Computed values

According to r²SCAN, PbGe2Se3 in P-3m1 (remark: without LO-TO splitting) has an ω_max(Γ) of 184 cm^-1.

At the GFN1-xTB (tight binding) level, Ni3Si in Pm-3m (remark: without LO-TO splitting) shows an ω_max(Γ) of 159 cm^-1.

At the SevenNet-0 (machine-learned potential) level, Cu2GaAlO4 in P-3m1 (remark: without LO-TO splitting) shows an ω_max(Γ) of 751 cm^-1.

According to SevenNet-0 (machine-learned potential), PtPdAu2 in P2/m (remark: without LO-TO splitting) has an ω_max(Γ) of 141 cm^-1.

At the PET-OMat-S (machine-learned potential) level, RuNiSi2 in P4/mmm (remark: without LO-TO splitting) shows an ω_max(Γ) of 434 cm^-1.

According to MACE-MPA-0 (machine-learned potential), Ga3AlAsSb3 in P3m1 (remark: without LO-TO splitting) has an ω_max(Γ) of 294 cm^-1.

At the GGA-PBEsol level, TiO2 in P42/mnm (lattice parameters set to GeO2 values) (remark: without LO-TO splitting) shows an ω_max(Γ) of 914 cm^-1. Experimentally, unstrained TiO2 (rutile, P42/mnm) has a highest zone-centre phonon of 826 cm⁻¹ (Raman-active B2g mode).

According to SevenNet-l3i5+D3(BJ) (machine-learned potential), ScCu2GaO4 in P-3m1 (remark: without LO-TO splitting) has an ω_max(Γ) of 748 cm^-1.

According to MACE-MPA-0 (machine-learned potential), LaNi3B2 in P6/mmm (remark: without LO-TO splitting) has an ω_max(Γ) of 494 cm^-1.

At the MACE-MPA-0 (machine-learned potential) level, Co2CuAl in P-6m2 (remark: without LO-TO splitting) shows an ω_max(Γ) of 314 cm^-1.

According to GGA-PBE, L12 ZrIr3 (remark: without LO-TO splitting) has an ω_max(Γ) of 201 cm^-1.

At the GGA-PBE level, CdZnSSe in P3m1 ((0001) biaxial strain, ε = +2%) (remark: without LO-TO splitting) shows an ω_max(Γ) of 260 cm^-1.

At the MACE-MPA-0 (machine-learned potential) level, Co4GeSi3 in R3 (remark: without LO-TO splitting) shows an ω_max(Γ) of 404 cm^-1.

At the r²SCAN level, SnSi2Ge3 in P3m1 (remark: without LO-TO splitting) shows an ω_max(Γ) of 401 cm^-1.

At the GGA-PBE level, tetragonal zircon BiVO4 in I41/amd (remark: without LO-TO splitting) shows an ω_max(Γ) of 838 cm^-1. Experiment gives it a highest zone-centre phonon of 858 cm⁻¹ (Raman).

According to LDA, alpha-NaS in P-62m (remark: doubtful; without LO-TO splitting) has an ω_max(Γ) of 469 cm^-1. Experimentally, NaS (P63/mmc) has a highest zone-centre phonon of 450 cm⁻¹ (powder, Raman).